First-principles data

Compound; Space group; Case; Theory; Remark; Calculated bandgap energy [eV]; measured
(10-10) Sc4Ni2ZnGa surface; R-3m; film 6.6 angstroms in thickness; HSEsol; -; 0.00; -
(001) Zr2TiO6 surface; P42/mnm; film 14.1 angstroms in thickness; OFR2; -; 2.71; -
TiIrO4; I41md; (110) surface, 9.3 Å film; DFT-LDA; doubtful: the gap is so narrow that the bands may be crossed or inverted; 0.09; -
TiSn4Se10; C2/m; -; r²SCAN+D3(BJ); -; 0.31; -
(100) VRh2Pt surface; Ama2; film 4.3 angstroms in thickness; HISS; -; 0.00; -
NiAl5; P-3m1; (10-10) surface, 7.3 Å film; DFT-LDA; -; 0.00; -
Zr8Sn; -; (110) film, slab thickness ca. 14 Å, Miller indices {100} in the underlying cubic lattice, Hf substitution at the outermost Zr positions; DFT (PBEsol); -; 0.00; -
B20 PdGa; -; -; HSE06 hybrid DFT; -; 0.00; -
(11-20) ordered InTe0.5Se0.5 surface; R-3m; film 8.5 angstroms in thickness; WC; -; 0.00; -
(100) Sr2PtZn surface; P21/m; film 17.3 angstroms in thickness; HISS; -; 0.00; -
PbI2; P3m1; sheet, 2 layers; HSE06 hybrid DFT; -; 3.18; PbI2 (R-3m): band gap = 2.98 eV (film, 1 layer, scanning tunnelling spectroscopy)
Li2CuTaTe4; P-42m; -; HSE06 hybrid DFT; -; 2.11; -